Simulation summary

IrSi (space group F-43m) / r2SCAN / near-Fermi-level density of states (DOS, window half-width ≈ 0.2 eV): 0.353 states/eV per atom / mean Fermi speed: 8.780 10⁵ m/s
Ti5Zr (space group P-6m2, hexagonal) / PBE / near-Fermi-level density of states (DOS, window half-width ≈ 0.2 eV): 1.007 states/eV per atom
Mo3W2 (space group C2/m, monoclinic) / vdW-DF-cx / near-Fermi-level density of states (DOS, window half-width ≈ 0.2 eV): 0.554 states/eV per atom
AlNi2Ru (space group Fm-3m, cubic), on the lattice of MnNi2Al / WC / near-Fermi-level density of states (DOS, window half-width ≈ 0.2 eV): 1.449 states/eV per atom / mean Fermi speed: 1.422 10⁵ m/s / spin polarization P close to the Fermi level: -39.05 % / maximum atom-resolved spin moment: 0.404 Bohr magnetons
As2Cl2SbTa (space group P3m1, trigonal), at 4 GPa / LDA / near-Fermi-level density of states (DOS, window half-width ≈ 0.2 eV): 0.757 states/eV per atom
Cl2CuO2Pb2 (space group I4/mmm, tetragonal) / PBE / near-Fermi-level density of states (DOS, window half-width ≈ 0.2 eV): 0.146 states/eV per atom
IrSTe (space group Cm) / PBE / near-Fermi-level density of states (DOS, window half-width ≈ 0.2 eV): 0.257 states/eV per atom
Pt2Ni3Ge2Si3 (space group P3m1) / SCAN / near-Fermi-level density of states (DOS, window half-width ≈ 0.2 eV): 0.439 states/eV per atom
C15 Co2Ti (space group Fd-3m, cubic) / PBEsol / near-Fermi-level density of states (DOS, window half-width ≈ 0.2 eV): 1.359 states/eV per atom
Cr (chromium metal) (space group Im-3m, cubic) / rev-vdW-DF2 (remark: doubtful) / near-Fermi-level density of states (DOS, window half-width ≈ 0.2 eV): 0.707 states/eV per atom / mean Fermi speed: 5.315 10⁵ m/s / Voigt–Reuss–Hill shear modulus: 115.5 GPa / E_VRH: 303.9 GPa / elastic tensor component C11: 512.9 GPa / elastic tensor component C12: 156.2 GPa [observed: shear modulus = 115 GPa (handbook value), Young's modulus = 279 GPa (bcc), C11 = 339.8 GPa (bcc, 298 K), C12 = 66 GPa (single crystal)]
Cu3Sn (space group P63/mmc) / LDA / near-Fermi-level density of states (DOS, window half-width ≈ 0.2 eV): 0.249 states/eV per atom
CdPbS2 (space group Cm, monoclinic) / r2SCAN+rVV10 / near-Fermi-level density of states (DOS, window half-width ≈ 0.2 eV): 0.028 states/eV per atom
Co3Fe2Pd3 (space group R-3m, rhombohedral), on the lattice of Fe2Co3Ni3 / PW91 / near-Fermi-level density of states (DOS, window half-width ≈ 0.2 eV): 0.895 states/eV per atom / spin polarization P close to the Fermi level: -63.82 % / maximum atom-resolved spin moment: 2.778 Bohr magnetons
CoPd (space group R-3m) / PBEsol / near-Fermi-level density of states (DOS, window half-width ≈ 0.2 eV): 1.103 states/eV per atom / mean Fermi speed: 3.505 10⁵ m/s / spin polarization P close to the Fermi level: -74.79 % / maximum atom-resolved spin moment: 1.888 Bohr magnetons [observed: CoPd (phase not stated): ordered moment = 2 μB (for Co, neutron diffraction)]
LiInO2 (lithium indium oxide) (space group P4/mmm, tetragonal), at 15 GPa / rev-vdW-DF2 / near-Fermi-level density of states (DOS, window half-width ≈ 0.2 eV): 0.059 states/eV per atom
MoSe8TiZr2, two-dimensional crystal / PBE (remark: doubtful) / near-Fermi-level density of states (DOS, window half-width ≈ 0.2 eV): 0.480 states/eV per atom